Calculated properties

Crystal & Symmetry & Method & Formation enthalpy [eV/atom] & measured \\
\hline
MgZn2SbS4 & No. 121 & DFT-PBEsol & -0.55 & - \\
platinum diantimonide & No. 225 & DFT (r2SCAN) & -0.23 & PtSb2 (Pa-3): formation enthalpy -159.6 kJ/mol (powder, high-temperature direct synthesis calorimetry) \\